DFT-LDA run on TaMo3S8 (Imm2), +4.5% biaxial strain in the (010) plane finished: theoretical electronic band gap = 0.0 eV
DFT-LDA run on MoReSe4 (P-6m2) finished: N(E) within ~0.2 eV of EF = 0.587 states/eV per atom
GW (G0W0@PBE) run on In2AuCl3 (P-3m1), at 3 GPa finished: theoretical lowest direct bandgap = 1.675 eV
LAK run on Cu3Ni5Sn4 (P3m1) finished: N(E) within ~0.4 eV of EF = 0.360 states/eV per atom
revPBE run on molybdenum monophosphide (P-6m2), -1% biaxial strain parallel to (0001) finished: N(E) within ~0.2 eV of EF = 0.391 states/eV per atom, avg. Fermi velocity vF = 6.178 10⁵ m/s, ΔE vs. the undeformed cell = 3.231 meV/atom, average in-plane stress (tensile positive) = -3.609 GPa
DFT (PBEsol) run on EuGa2 (P6/mmm) finished: net spin moment = 2.3 μ_B/atom
DFT (PBE) run on PtIn2 (I4/mcm), on the lattice of PtTl2 finished: second-order elastic constant C44 = 11.11 GPa, Voigt-Reuss-Hill Poisson ratio ν_VRH = 0.309, longitudinal acoustic velocity (polycrystalline average) = 2.706 km/s, shear sound speed (polycrystalline) = 1.424 km/s, elastic-constant Debye temperature TD = 165.7 K
DFT (PBEsol) run on AlAs4GaIn4Sb2 (P3m1) finished: atomic volume = 28 A^3/atom
revPBE run on AgAl (R-3m) finished: N(E) within ~0.2 eV of EF = 0.347 states/eV per atom, avg. Fermi velocity vF = 10.30 10⁵ m/s, isotropically averaged Drude plasma energy = 8.410 eV, bare in-plane plasma frequency ωp,ab = 8.980 eV, intraband plasma frequency ωp (E ∥ c) = 7.137 eV, bulk resistivity × MFP, directional mean = 8.229 10⁻¹⁶ Ω m²
r2SCAN meta-GGA run on HfSi4Ti3 (Pm), +1.5% biaxial strain parallel to (001) finished: unit-cell parameter a = 5.136 Å, cell length b = 3.722 Å, unit-cell parameter c = 6.532 Å, density = 5.778 g/cm³, nearest-neighbor distance averaged over all atoms = 2.521 Å, shortest Ti–neighbor distance in the first coordination shell = 2.577 Å
DFT (PBE) run on emplectite BiCuS2 finished: unit-cell parameter a = 6.284 Å, cell length b = 3.949 Å, unit-cell parameter c = 14.43 Å, density = 6.243 g/cm³, nearest-neighbor distance averaged over all atoms = 2.386 Å, shortest S–neighbor distance in the first coordination shell = 2.294 Å [measured: a = 6.134, b = 3.911, c = 14.548 Å (diffraction, on the paper's own axes), density = 6.38 g/cm³ (emplectite, 298 K)]
rSCAN run on huntite-type B4Fe3LaO12, (0001)-plane biaxial strain: +1.5%, cell clamped out of plane (remark: not the ground state) finished: max. atomic spin moment ms = 4.186 Bohr magnetons
AM05 run on CsNbWO6 (Imma) finished: theoretical lowest direct bandgap = 2.956 eV
DFT (PBEsol) run on Pd4Ni4Ge3Si5 (Pm) finished: atomic volume = 14 A^3/atom
WC run on AgLi (P3m1), +2% [11-20] uniaxial strain finished: N(E) within ~0.2 eV of EF = 0.326 states/eV per atom, avg. Fermi velocity vF = 9.695 10⁵ m/s, applied uniaxial stress (σ > 0 for tension) = 0.234 GPa
PET-OMat-S+D3(BJ) (machine-learned potential) run on MgZn5O6 (P3m1), +1.5% uniaxial strain along [1-100] finished: atomic volume = 12 A^3/atom
r2SCAN meta-GGA run on CN7Ta8 (Pm), -3% [100] uniaxial strain finished: atomic volume = 13 A^3/atom
DFT (PBE) run on Al4As2InP3 (R3m), +0.8% biaxial strain parallel to (0001) finished: atomic volume = 23 A^3/atom
HSEsol run on CaCdCl4, sheet finished: theoretical lowest direct bandgap = 5.616 eV
PBE0@PBE run on BiSbTe3, atomically thin sheet, +0.8% equibiaxial in-plane strain (remark: doubtful) finished: E_vac − E_CBM = 4.0 eV
DFT (PBE) run on GeSb (Fm-3m) finished: avg. Fermi velocity vF = 13.82 10⁵ m/s, modulus of rigidity (Hill average) = 30.00 GPa, VRH-averaged elastic modulus E = 77.00 GPa, second-order elastic constant C11 = 145.2 GPa, second-order elastic constant C12 = 16.30 GPa, second-order elastic constant C44 = 16.95 GPa
PW91 run on 2H-germanium (remark: doubtful) finished: modulus of rigidity (Hill average) = 38.20 GPa, VRH-averaged elastic modulus E = 94.28 GPa, Voigt-Reuss-Hill Poisson ratio ν_VRH = 0.234, empirically estimated Vickers hardness = 5.769 GPa, longitudinal acoustic velocity (polycrystalline average) = 4.690 km/s, shear sound speed (polycrystalline) = 2.764 km/s [measured: Ge (Fd-3m): shear modulus = 54.5 GPa (isotropic aggregate from single-crystal elastic constants), microindentation hardness = 800 kgf/mm² (single crystal), longitudinal speed of sound = 5400 m/s, transverse speed of sound = 3.1 km/s (293 K); Ge (diamond cubic, Fd-3m): Poisson's ratio = 0.278 (125 to 375 K); Ge (diamond, Fd-3m): Young's modulus = 136 GPa (isotropic polycrystal average)]
DFT (PBEsol) run on Si4TiZr (Amm2) finished: atomic volume = 15 A^3/atom
PET-MAD-S 1.6 (machine-learned potential) run on MoN3W2 (P-6m2) finished: bulk modulus B = 320 GPa